tin(II) oxide in Pmn21, orthorhombic; DFT (LDA); calculated band gap 1.2 eV; vs experiment: SnO (P4/nmm): band gap 0.7 eV (indirect, optical absorption)
Mg2SbBr in R-3m, rhombohedral; PET-OMat-S (machine-learned potential); lowest optical phonon at the zone centre (negative if imaginary) -55.89 cm⁻¹
PtMoCSn in P3m1, trigonal, under 12 GPa; DFT-r2SCAN; density of states within about 0.2 eV of the Fermi level 0.615 states/eV per atom
lanthanum metaborate in C2/c, monoclinic, (001) in-plane biaxial strain of +2.4%; DFT-PBEsol; volume 11 Å³ per atom; vs experiment: unstrained LaB3O6 (C2/c): volume 10.53 Å³/atom (diffraction)
Al3P2As in P3m1, trigonal, uniaxial strain ε = +0.5% along [0001]; SevenNet-l3i5+D3(BJ) (machine-learned potential); energy relative to the unstrained cell 0.216 meV/atom; uniaxial stress, positive in tension 0.661 GPa
InBPSb in Pmm2, orthorhombic; PET-OMAD-S (machine-learned potential) (remark: without LO-TO splitting); highest zone-center phonon 767 cm⁻¹
AlBAs2 in Pmma, orthorhombic; rev-vdW-DF2 (remark: doubtful); density of states within about 0.2 eV of the Fermi level 0.049 states/eV per atom
MgAl2ZrO6 in P4/mmm, tetragonal; MACE-MPA-0 (machine-learned potential); shear modulus (Hill average) 122.7 GPa; Young's modulus (Hill average) 303.5 GPa; elastic constant C11 359.1 GPa; elastic constant C12 98.16 GPa; elastic constant C13 110.6 GPa; elastic constant C33 372.2 GPa